| Compound | Symmetry | Case | Theory | Remark | Result | experiment |
|---|---|---|---|---|---|---|
| RbBr (rubidium bromide) | #221 | - | DFT (LDA) | - | low-frequency dielectric constant 7 | RbBr (Fm-3m): static permittivity = 5 (at 2 MHz) |
| SiO<sub>2</sub> (silicon dioxide) | #1 | - | DFT (PBE) | - | enthalpy of formation -2.7 eV per atom | SiO2 (alpha, P3121): formation enthalpy = -910.94 kJ/mol (298 K) |
| Sc5NiN6 | P-3m1 | - | DFT (PBEsol) | - | crystal density 4.833 g/cm3; mean nearest-neighbour distance 2.180 Å; a 3.137 Å; c-axis lattice parameter 14.81 Å; mean distance d<sub>avg</sub> of the 6 nearest atoms from the Ni site 2.068 Å | - |
| AlGaNP | #156 | - | PET-OMAD-S+D3(BJ) (machine-learned potential) | - | volume per atom 15 A^3/atom | - |
| C<sub>6</sub>Hf<sub>3</sub>NbTa<sub>2</sub> | #12 | (001)-plane biaxial strain: -2% | DFT (PBE) | - | longest Hf bond length in the first coordination shell 2.289 Å; perpendicular strain ε<sub>⊥</sub> along the (001) normal 1.266 % | - |
| GaIn<sub>3</sub>N<sub>6</sub>Sc<sub>2</sub> | #8 | - | DFT (PBEsol) | - | volume per atom 12 A^3/atom | - |
| MoSSe | #187 | [11-20] axis strained by -1.5%, remaining dimensions unchanged | r2SCAN+rVV10 | - | hole effective mass m<sub>h</sub>* harmonically averaged over directions 0.782 m_0 | - |
| FeH<sub>6</sub>MgSr | #216 | - | DFT (PBE) | - | enthalpy of formation -0.4 eV per atom | - |
| HfSi<sub>2</sub>V | #65 | at the lattice parameters of TiVSi<sub>2</sub> | DFT (PBE) | - | mean nearest-neighbour distance 2.492 Å; mean distance d<sub>avg</sub> of the 12 nearest atoms from the Hf site 2.787 Å | - |
| ordered Ge<sub>0.375</sub>Si<sub>0.625</sub> | #6 | -2.4% uniaxial strain parallel to [100] | HSEsol | doubtful: the step to a band edge, which was taken from another method's bands, may not hold here | computed E<sub>g</sub> 0.4 eV | - |
| 2H-aluminum nitride | - | (0001)-plane biaxial strain: +0.5% | r2SCAN+D3(BJ) | - | volume per atom 10 A^3/atom | unstrained AlN (P63mc): volume = 10.43 Å³/atom (diffraction) |
| C<sub>3</sub>GeSi<sub>3</sub>Sn | #156 | - | PET-OMat-S (machine-learned potential) | doubtful: it includes the strain energy of another functional's geometry | enthalpy of formation 0.0 eV per atom | - |
| vacancy-ordered double perovskite cesium hexachlorotellurate | - | - | hybrid DFT (HSE06) | - | computed min. direct gap 3.744 eV | - |
| gallium antimonide-I | - | - | DFT (PBEsol) | - | Vickers hardness H<sub>V</sub> from an empirical formula 4.702 GPa; polycrystalline P-wave velocity 4.104 km s⁻¹; transverse wave speed c<sub>T</sub> in a polycrystalline solid 2.364 km s⁻¹; θ<sub>D</sub> from the mean sound velocity 255.8 K | microindentation hardness = 4.48 GPa, longitudinal speed of sound = 4.3 km/s, transverse speed of sound = 2.52 km/s, Debye temperature = 266 K |
| Cl<sub>6</sub>NbTi | #225 | - | DFT (PBEsol) | - | volume per atom 27 A^3/atom | - |
| La<sub>2</sub>NiSb<sub>4</sub>Zn | #115 | (110)-plane biaxial strain: -1.6% | revTPSS | - | computed E<sub>g</sub> 0.0 eV | - |
| As<sub>5</sub>O<sub>12</sub>P<sub>3</sub> | #1 | - | PBEsol+D3 | doubtful | hole effective mass m<sub>h</sub>* harmonically averaged over directions 4.045 m_0 | - |
| BeS<sub>2</sub>Zn | #166 | - | SevenNet-0 (machine-learned potential) | - | c<sub>44</sub> 14.67 GPa; Poisson's ratio ν<sub>H</sub> in the Hill approximation 0.305; polycrystalline P-wave velocity 5.728 km s⁻¹; transverse wave speed c<sub>T</sub> in a polycrystalline solid 3.035 km s⁻¹; θ<sub>D</sub> from the mean sound velocity 415.0 K | - |
| Ag<sub>3</sub>Au<sub>5</sub>Sn<sub>8</sub> | #164 | - | PW91 | - | computed E<sub>g</sub> 0.0 eV | - |
| H<sub>2</sub>O<sub>2</sub>Zn | - | two-dimensional structure, in-plane strain: +2%, biaxial | hybrid DFT (HSE06) | - | electron affinity 1.2 eV | - |
| AlGa<sub>2</sub>N<sub>2</sub>Sb | #156 | - | DFT (PBEsol) | - | density of states within about 0.2 eV of the Fermi energy 0.231 states/eV per atom | - |
| La2FeAlO6 | R-3 | - | SevenNet-l3i5 (machine-learned potential) | - | volume per atom 12 A^3/atom | - |
| C<sub>6</sub>Si<sub>5</sub>Sn | #5 | P = 10 GPa | DFT (LDA) | - | volume per atom 11 A^3/atom | - |
| ordered Si<sub>0.5</sub>Sn<sub>0.5</sub> | #186 | - | DFT (r2SCAN) | doubtful: it includes the strain energy of another functional's geometry | total-energy difference E − E_Pmma -369.4 meV/atom | - |
| MoN<sub>2</sub>V | #164 | (0001)-plane biaxial strain: -1.5% | DFT (PBEsol) | - | density of states within about 0.2 eV of the Fermi energy 0.447 states/eV per atom; Fermi-surface average of v<sub>F</sub> 5.237 10⁵ m/s; E(ε) − E(0) 9.728 meV/atom; mean biaxial stress (tension positive) -11.80 GPa | - |
| InSr<sub>3</sub> | #225 | - | PW91 | - | lowest ω<sub>opt</sub>(Γ) (< 0 if imaginary) 57.98 1/cm | - |
| YTaBr7Cl | P1 | -1.2% biaxial strain in the (100) plane | PBE+D3(BJ) | - | a 6.514 Å; c-axis lattice parameter 7.687 Å; crystal density 4.480 g/cm3; mean nearest-neighbour distance 2.536 Å; minimum first-shell distance around Cl 2.407 Å; longest Cl bond length in the first coordination shell 2.407 Å | - |
| HfMgSi | #194 | - | DFT (PBE) | - | density of states within about 0.2 eV of the Fermi energy 0.657 states/eV per atom | - |
| NiSi<sub>4</sub>Ti<sub>2</sub>Zr | #6 | - | DFT (PBE) | - | volume per atom 15 A^3/atom | - |
| Ag<sub>3</sub>CoFe<sub>2</sub>O<sub>6</sub> | #12 | - | PBE+U | - | a 5.223 Å; b-axis lattice constant 9.049 Å; c-axis lattice parameter 6.465 Å; lattice parameter β (conventional cell) 105.7 ° | - |
| Cr<sub>3</sub>N<sub>8</sub>Nb<sub>2</sub>Ti<sub>3</sub> | #6 | +3.6% equibiaxial strain in (010), other strain components zero | SevenNet-0 (machine-learned potential) | - | E(ε) − E(0) 24.51 meV/atom; mean biaxial stress (tension positive) 11.42 GPa | - |
| α-molybdenum ditelluride | - | P = 0.5 GPa | rev-vdW-DF2 | - | m<sub>e</sub>* 0.48 m_0 | - |